First-principles data

According to r²SCAN, an Al_In[0] center in ordered In0.5Al0.5Sb in P3m1 (relative to the pure elements, supercell of 36 atoms) (remark: doubtful: it includes the strain energy of another functional's geometry) has an E_form of -0.13 eV.
At the WC level, the (11-20) surface of C3Si5 in R3m (7.9 Å film) shows a workfunction of 4.69 eV.
According to WC, a (110)-oriented L10 NiFe surface in P4/mmm (5.2 Å thick film) has a density of states within about 0.2 eV of the Fermi energy of 1.032 states/eV per atom and a largest on-site spin moment of 2.928 μ_B.
According to MACE-MPA-0 (machine-learned potential), Ta3CN2 in R32 has an E_form of -0.78 eV/atom.
According to PBE, a film with its surfaces parallel to the (010) planes of Ga2AlAsSb2 (thickness ≈ 9 Å, indexed as {100} in the underlying tetragonal cell) has an ionisation energy of 4.65 eV.
At the PET-OMat-S (machine-learned potential) level, In2CTe in R3m shows an elastic constant C44 of 7.60 GPa, a Poisson's ratio (Voigt–Reuss–Hill average) of 0.314, an isotropic aggregate V_P of 3.394 km s⁻¹, a transverse elastic wave velocity in the polycrystal of 1.766 km s⁻¹ and a θ_D from the mean sound velocity of 199.6 K.
According to r²SCAN, LiFe6Ge4 in R-3m (remark: not the ground state; doubtful: it includes the strain energy of another functional's geometry) has an E_form of -0.06 eV/atom.
According to WC, MgZnO2 in P-4m2 has a shear modulus (VRH average) of 36.62 GPa, a Hill-averaged Young's modulus of 100.5 GPa, an elastic constant C11 of 205.8 GPa, an elastic constant C12 of 73.47 GPa, an elastic constant C13 of 121.3 GPa and an elastic constant C33 of 142.8 GPa.
According to MS2, Sr substituting for Sc (site 2 of 3) in ScAlN2 in Cm (16.7% Sr) has a net μ_spin per cell of 1 μ_B and a largest on-site spin moment of 0.483 μ_B.
According to PET-OMAD-S (machine-learned potential), a (100)-oriented Zr4PtZn surface in C2/m (16.3 Å thick film) has a surface formation energy of 2.04 J/m^2.
According to revPBE, CoAgAl2 in P4/mmm (under -2.4% of biaxial strain in the (001) plane (on the ordered crystal's own axes)) has a density of states within about 0.4 eV of the Fermi energy of 0.391 states/eV per atom, a spin polarization P close to the Fermi level of 10.80 % and a largest on-site spin moment of 0.396 μ_B.
According to MACE-MPA-0 (machine-learned potential), TiMoN2 in P-3m1 has a lowest optical phonon frequency at Γ (imaginary shown as negative) of 168.6 cm-1.
According to r²SCAN, an In_i[0] center in ScCu3In2O6 in C2/m (relative to the pure elements, supercell of 36 atoms) (remark: doubtful: it includes the strain energy of another functional's geometry) has an E_form of 3.17 eV.
At the SevenNet-0 (machine-learned potential) level, ordered PdSe1.25S0.75 in R3 shows a shear modulus (VRH average) of 6.73 GPa, a Hill-averaged Young's modulus of 19.64 GPa, a maximum zone-centre phonon frequency ω_max of the modelled cell of 232.7 cm-1, a Poisson's ratio (Voigt–Reuss–Hill average) of 0.458, an isotropic aggregate V_P of 3.629 km s⁻¹ and a transverse elastic wave velocity in the polycrystal of 1.008 km s⁻¹.
According to HSE06, a Te_Cl center in vacancy-ordered double perovskite Cs2HfCl6 (1 in every 24 substituted) (remark: doubtful: the cells may be in different spin or electronic states, so their differences needn't come from the stated change) has a computed maximum gap around the Fermi energy of 2.144 eV and a computed E_LUMO − E_HOMO of 1.201 eV. Measurements on undoped Cs2HfCl6 (Fm-3m) find an optical gap of 5.6 eV (powder, photoluminescence excitation maximum of the intrinsic 375 nm emission).
According to PBE, a (110)-oriented inverse Heusler Mn2CoSi surface (6.0 Å thick film) (remark: doubtful) has a mean distance to the closest neighbouring atom of 2.386 Å, a film thickness (nucleus to nucleus) of 4.293 Å and a minimum nearest-neighbour distance of 2.332 Å.
According to RPBE, a (001)-oriented β-Co surface (19.1 Å thick film) has a density of states within about 0.2 eV of the Fermi energy of 1.122 states/eV per atom, a spin polarization P close to the Fermi level of -76.27 % and a largest on-site spin moment of 1.799 μ_B.
At the MACE-MPA-0+D3(BJ) (machine-learned potential) level, a S_Se[0] center in a sheet of WSSe (relative to the pure elements, supercell of 36 atoms) shows an E_form of -0.57 eV.
At the PET-OMat-S (machine-learned potential) level, Bi substituting for Sn in SnGe7 in P3m1 (1 in 4) shows an energy of substitution of 0.63 eV.
At the LDA level, a Mg_Li center (site 4 of 5) in Li5PCl2 in P2/m (1 in every 20 substituted) shows a computed maximum gap around the Fermi energy of 0.769 eV and a computed E_LUMO − E_HOMO of 0.000 eV.
According to r²SCAN+D3(BJ), a sheet of WMoS2Se2 in Cm (5 layers) has a hole effective mass m_h* harmonically averaged over directions of 0.819 m₀.
According to PET-OMat-S (machine-learned potential), InGaAl2Sb4 in Cm has an atomic volume of 31.6 A^3/atom.
According to PBEsol, Ta4Nb4C7P in Imm2 has a computed energy band gap of 0.00 eV.
According to PBEsol, a (100)-oriented ordered Zr0.5Ti0.5Si surface in Pmn21 (7.4 Å thick film) has a mean distance to the closest neighbouring atom of 2.488 Å, a film thickness (nucleus to nucleus) of 5.707 Å and a minimum nearest-neighbour distance of 2.374 Å.